Simulation summary

Within rMS-RPBEl, ZrTaGa (space group Imma) is found to have a volume of 18.7 Å³/atom. Within PBEsol, B2 C1 Ca1 Pt2 (space group I4/mmm) is found to have a volume of 12.7 Å³/atom. Within r2SCAN, wurtzite lanthanum nitride is found to have a volume of 21.8 Å³/atom. Measurements on LaN (Fm-3m) find a volume of 18.30 Å³/atom (diffraction). Within rVV10, Hf3S2SeTe3 (space group R3) (-1% biaxial strain in the (0001) plane) is found to have a calculated band gap of 0.00 eV. Within r2SCAN, Ag2 Ba1 Se1 Si1 Te3 (space group Cm) (remark: doubtful) is found to have a mean electronic relative permittivity of 7.653 and a long-wavelength refractive index (mean over directions) of 2.767. In1 O3 Sb1 (space group Pna21) was studied in BLYP, where its calculated band gap equals 2.44 eV. Within MEAM (force field), Mo1 Pt2 (space group Immm) ((100) in-plane biaxial strain of +1.6%, no out-of-plane cell relaxation) (remark: without LO-TO splitting) is found to have a highest zone-center phonon of 169 cm-1. Within r2SCAN, Bi1 Cd1 I6 Rb1 (space group P312) (at p = 1.5 GPa) (remark: without LO-TO splitting) is found to have a highest zone-center phonon of 135 cm-1.